BaRh2P4 [I4/mmm]; DFT (r2SCAN); average volume per atom 18.9 Å³ per atom
Th2Ge2AsTe [P4/nmm]; DFT (r2SCAN); average volume per atom 25.8 Å³ per atom
tetragonal SrPdS2 [#141]; DFT (r2SCAN); average volume per atom 21.3 Å³ per atom
orthorhombic tungsten trioxide [#60]; HSEsol; average volume per atom 13.4 Å³ per atom; vs measured: WO3 (P21/c): volume = 13.22 Å³/atom (diffraction)
hexagonal TaMoS3 [#182]; DFT (r2SCAN); average volume per atom 17.3 Å³ per atom
cubic perovskite strontium stannate; DFT (r2SCAN); average volume per atom 13.4 Å³ per atom; vs measured: SrSnO3 (Pnma): volume = 13.13 Å³/atom (diffraction)
orthorhombic TlIn2O3(OH)3 [#62]; HSE06+D3; average volume per atom 10.6 Å³ per atom
Sr9Bi4O3 [I4mm]; DFT (r2SCAN); average volume per atom 30.4 Å³ per atom
triclinic NiAl3Si2O10 [#2]; DFT (r2SCAN); average volume per atom 9.3 Å³ per atom
monoclinic Tl2Ag7Zn16Al7Te32 [#8]; HSEsol; average volume per atom 29.3 Å³ per atom
Mo7Si16PO47N [P1]; r2SCAN+U; average volume per atom 11.7 Å³ per atom
hexagonal NaLiSiB3 [#186]; DFT (r2SCAN); average volume per atom 13.9 Å³ per atom
tetragonal TaPt5Si [#123]; DFT (r2SCAN); average volume per atom 15.5 Å³ per atom
Tl2Ba5Mn5(SO4)12 [P1]; r2SCAN+U; average volume per atom 14.4 Å³ per atom
orthorhombic Fe2NiPt2Cu [#43]; DFT (r2SCAN); average volume per atom 13.0 Å³ per atom
orthorhombic MgNi2Pt9Zn4 [#47]; DFT (r2SCAN); average volume per atom 14.2 Å³ per atom